cadmium arsenide (CdAs2) in Pna21
functional: DFT-PBEsol
mean atomic volume: 27 A^3/atom

Cd2Zn3Ga3 in R32, +3% biaxial strain in the (0001) plane
functional: DFT-r2SCAN
a: 7.445 Å
unit-cell parameter c: 8.927 Å
mass per unit volume: 7.327 g/cm³
mean nearest-neighbor separation: 2.679 Å
shortest Ga nearest-neighbour distance: 2.614 Å
longest Ga bond length in the first coordination shell: 3.230 Å

BaZnGa2Ge in F222, I-4m2 order
functional: DFT-r2SCAN
mean atomic volume: 22 A^3/atom

palladium iron telluride (PdFe2Te4) in C2/m, spins up-down-up-down
functional: AM05
magnetization M: 0.0 μ_B/atom

ordered CaAl1.5Ga2.5 in Amm2, +1% biaxial strain in the (010) plane
functional: DFT-PBEsol
electronic density of states near the Fermi level (within about 0.2 eV): 0.229 states/eV per atom
strain energy per atom: 1.376 meV atom⁻¹
average in-plane normal stress (+ tensile, − compressive): 1.141 GPa

Si in C2/m, +3.6% biaxial strain in the (010) plane
functional: Stillinger-Weber (force field)
remark: without LO-TO splitting
highest Γ-point phonon frequency: 568 cm^-1
experimental value: unstrained Si (diamond, Fd-3m): highest zone-centre phonon 520.2 cm⁻¹ (single crystal, 298 K, Raman scattering)

C6HF2N3O6 in C2, at 1.5 GPa
functional: TASK
computed direct gap Eg,dir: 3.520 eV

neptunium silicide (NpSi2) in C2/c
functional: rVV10+SOC
computed energy gap: 0.0 eV

MoAu2 intermetallic in P6/mmm
functional: DFT (LDA)
remark: doubtful: it includes the strain energy of another functional's geometry
formation enthalpy: 0.4 eV per atom

CrNi3 intermetallic in Pmmm
functional: DFT-PBEsol
mean magnitude of the group velocity on the Fermi surface: 2.432 10⁵ m/s
DOS spin polarization near EF: 4.38 %
largest atomic spin magnetic moment: 0.184 μ_B

AlIn5P4As2 in P3m1, +1% biaxial strain in the (11-20) plane
functional: DFT-HSE06
a: 4.193 Å
unit-cell parameter c: 20.66 Å
mass per unit volume: 4.655 g/cm³
mean nearest-neighbor separation: 2.535 Å
shortest In nearest-neighbour distance: 2.560 Å
longest In bond length in the first coordination shell: 2.650 Å

CoSr2O2ClI in I4mm
functional: OFR2
magnetization M: 0.4 μ_B/atom

Ba5Sn intermetallic in P4/mmm, on the lattice of Ba5Ga
functional: optPBE-vdW
remark: doubtful
electronic density of states near the Fermi level (within about 0.2 eV): 1.462 states/eV per atom

Ag2B2SSe3 in P1, P1 order with 42% unlike pairs
functional: DFT-r2SCAN
configurational energy relative to the ordered C2 structure containing 50% unlike pairs: 2.019 meV atom⁻¹

Cs3TeO4F in I4/mcm
functional: DFT-HSE06
CBM effective mass: 0.57 m_0

C4H8N10O8 in P-1, at 1.5 GPa
functional: r2SCAN+D3(BJ)
a: 5.683 Å
length of lattice vector b: 7.119 Å
unit-cell parameter c: 7.834 Å
mass per unit volume: 2.025 g/cm³
mean nearest-neighbor separation: 1.196 Å
shortest O nearest-neighbour distance: 1.222 Å
experimental value: C4H8N10O8 (P-1): a = 5.769, b = 7.321, c = 8.406 Å (single crystal, 296 K, single-crystal X-ray diffraction, on the paper's own axes)

scandium silver titanium selenide (ScAgTiSe4) in Imma
functional: PBEsol+DMFT
computed energy gap: 0.0 eV

indium aluminum tungsten oxide (InAlW2O8) in P-3m1
functional: DFT-r2SCAN
median of the optical transition energies: 7.610 eV

K2Ti2O5 in C2/m
functional: DFT-HSE06
onset of the high-absorption region (α ≥ 10/μm): 5.441 eV
power reflection coefficient at 589 nm: 8.950 %
refractive index at 589 nm: 1.854
extinction coefficient k at 589 nm: 0.000
refractive index at 193 nm: 2.558
extinction coefficient k at 193 nm: 0.489

Sr2BaPBi in P4/mmm
functional: M06-SX
mean atomic volume: 41 A^3/atom

Hf3Nb2N5 in C2/m
functional: DFT-r2SCAN
formation enthalpy: -1.7 eV per atom

WTiSeS3, sheet
functional: SOGGA
formation enthalpy: -0.9 eV per atom

strontium tin selenide (SrSn2Se3) in Immm, +2.4% uniaxial strain along [010]
functional: DFT-HSE06
computed direct gap Eg,dir: 1.205 eV
strain energy per atom: 5.128 meV atom⁻¹
σ (uniaxial, tension positive): 2.453 GPa

Hf3RhMn2Al3 intermetallic in P-62m
functional: DFT-PBEsol
electronic density of states near the Fermi level (within about 0.2 eV): 0.779 states/eV per atom
DOS spin polarization near EF: -8.58 %
VRH shear modulus G: 46.91 GPa
Hill-averaged Young's modulus: 125.5 GPa
elastic stiffness coefficient c11: 196.2 GPa
elastic stiffness coefficient c12: 94.91 GPa

hafnium titanium niobium silicide (HfTiNb2Si8) in P2
functional: rev-vdW-DF2
electronic density of states near the Fermi level (within about 0.4 eV): 0.285 states/eV per atom

Ag7Cu in R-3m, -3% biaxial strain in the (0001) plane
functional: DFT-r2SCAN
a: 2.798 Å
unit-cell parameter c: 56.97 Å
mass per unit volume: 10.56 g/cm³
mean nearest-neighbor separation: 2.760 Å
shortest Cu nearest-neighbour distance: 2.697 Å
longest Cu bond length in the first coordination shell: 2.798 Å

thorium copper phosphide (ThCu2P2) in P-3m1
functional: DFT-PBEsol
mean atomic volume: 18 A^3/atom
experimental value: volume 18.18 Å³/atom (diffraction)

In2Sc2As3F3 in C2
functional: DFT-r2SCAN
average As-site bond length (4 nearest neighbors): 2.671 Å

HgMg2S2Te in Cmc21
functional: DFT-HSE06
mean atomic volume: 27 A^3/atom

rubidium indium bismuth hydride (RbInBiH) in R3m
functional: MS2
remark: doubtful: the gap is so narrow that the bands may be crossed or inverted
computed energy gap: 0.1 eV

cobalt platinum bromide (CoPtBr6) in C2/m, spins alternating (010) planes
functional: DFT-HSE06
magnetization M: 0.0 μ_B/atom

WZnGa2 intermetallic in I-4m2
functional: DFT-PBEsol
remark: doubtful: differences from other cells or methods may come from unequal k-meshes, smearings or other settings
VRH shear modulus G: 102.5 GPa
Hill-averaged Young's modulus: 254.8 GPa
elastic stiffness coefficient c11: 285.3 GPa
elastic stiffness coefficient c12: 151.4 GPa
elastic stiffness coefficient c13: 78.47 GPa
elastic stiffness coefficient c33: 301.8 GPa